Within HSE06+D3, beta-InSe (+2% uniaxial strain along [1-100]) is found to have an atomic volume of 30.5 Å3/atom.
Within BLYP, InAl3As4 [P-43m] (at 3 GPa) is found to have an atomic volume of 24.8 Å3/atom.
Within TM, Mg2PN3 [Cmc21] (+1% biaxial strain in the (100) plane) is found to have an atomic volume of 10.9 Å3/atom. In the lab, unstrained Mg2PN3 (Cmc21) shows a volume of 10.87 Å³/atom (diffraction).
InSiTe3 [R-3] was studied in vdW-DF3-opt1, where its atomic volume equals 30.6 Å3/atom.
InPt4Cd3 [I4/mmm] was studied in DFT (r2SCAN), where its atomic volume equals 17.1 Å3/atom.
ZnMgSe2 [R3m] was studied in DFT (r2SCAN), where its atomic volume equals 24.4 Å3/atom.
Within DFT-LDA, Cu3TlS2 [C2/m] is found to have an atomic volume of 16.5 Å3/atom.
CuBaBSe3 [C2/m] (at 6 GPa) was studied in DFT (PBEsol), where its atomic volume equals 20.5 Å3/atom.
YScInN3 [I4mm] (+1.6% biaxial strain in the (001) plane) was studied in DFT (r2SCAN), where its atomic volume equals 13.3 Å3/atom.
SnZr2C MAX phase was studied in optB86b-vdW, where its atomic volume equals 17.9 Å3/atom.
Within DFT (r2SCAN), GaAl3N4 [P3m1] (at 5 GPa) is found to have an atomic volume of 10.4 Å3/atom.
Within BEEF-vdW, Mo4NbSi [Amm2] (+1% uniaxial strain along [001]) is found to have an atomic volume of 15.7 Å3/atom.
Within hybrid DFT (HSE06), Pb2ZnCdSb4 [I-4] is found to have an atomic volume of 34.8 Å3/atom.
Al6Cd2ZnW3 [Fmmm] was studied in r2SCAN+SOC, where its atomic volume equals 15.7 Å3/atom.
Cu3Pt [Pm-3m] (+2% uniaxial strain along [110]) was studied in MEAM (force field), where its atomic volume equals 12.8 Å3/atom.
AlCa3AsO3 [P63/mmc] was studied in r2SCAN+D4, where its atomic volume equals 19.4 Å3/atom.
Sr2Cd4AlInSi2 [C2] was studied in HISS, where its atomic volume equals 23.9 Å3/atom.
Within rVV10, AlSbSe3 [C2/m] is found to have an atomic volume of 28.7 Å3/atom.
HfTiCu [I4mm] was studied in WC, where its atomic volume equals 16.4 Å3/atom.
Within DFT (PBEsol), MgZn2O3 [I4/mmm] is found to have an atomic volume of 9.6 Å3/atom.
LiRh3Ca2 [R-3m] was studied in PET-OMat-S (machine-learned potential), where its atomic volume equals 18.2 Å3/atom.
Within DFT (r2SCAN), Rb2InBiI6 [R-3] (-3.6% biaxial strain in the (11-20) plane) is found to have an atomic volume of 46.8 Å3/atom.
Within DFT (PBEsol), FrICl2 [R-3m] is found to have an atomic volume of 35.5 Å3/atom.
CsKHfF6 [P312] was studied in DFT (r2SCAN), where its atomic volume equals 23.0 Å3/atom.
Within DFT-LDA, GaHg2CuTe3S [P1] is found to have an atomic volume of 27.5 Å3/atom.
Zr8Fe3Ni [P422] was studied in PET-OMat-S (machine-learned potential), where its atomic volume equals 18.7 Å3/atom.
Be2Si2P3Bi [C2] was studied in PET-OMat-S (machine-learned potential), where its atomic volume equals 19.1 Å3/atom.
In3Nb2HfTi6 [Cmmm] (+1.2% biaxial strain in the (001) plane) was studied in DFT (PBEsol), where its atomic volume equals 18.3 Å3/atom.
Within r2SCAN+rVV10, In2Zn2RhPdTi2 [P-4m2] is found to have an atomic volume of 15.9 Å3/atom.
Within PET-OMAD-S (machine-learned potential), Mg2Li [C2/c] is found to have an atomic volume of 21.2 Å3/atom.
Within MACE-MPA-0 (machine-learned potential), Au2Pt4CdMg5 [I4/mmm] (at 10 GPa) is found to have an atomic volume of 15.6 Å3/atom.
ZnCdSeTe [R3m] was studied in Stillinger-Weber (force field), where its atomic volume equals 27.8 Å3/atom.